DFT results

Formula  Space group  Method  Cell volume per atom [A^3/atom]  observed
BeCd2Hg2Se5  I-4m2, tetragonal  LDA  25.2  -
Al3CaIr  I4mm, tetragonal  SG4  19.3  -
Ag3Pt2Y  Imm2, orthorhombic  MACE-MPA-0 (machine-learned potential)  18.9  -
AsLiSr  P6_3/mmc, hexagonal  SevenNet-l3i5+D3(BJ) (machine-learned potential)  22.8  AsLiSr (Pnma): volume 23.13 Å³/atom (295 K, diffraction)
C6Ge2HfTi3  P3m1, trigonal  PET-MAD-S 1.6+D3(BJ) (machine-learned potential)  13.1  -
HfIrMgZn  F-43m, cubic  r2SCAN  16.5  -
B2 MgSc  -  PET-OMAD-S (machine-learned potential)  22.6  -
CdGaSc2  Immm, orthorhombic  PET-OMAD-S (machine-learned potential)  19.6  -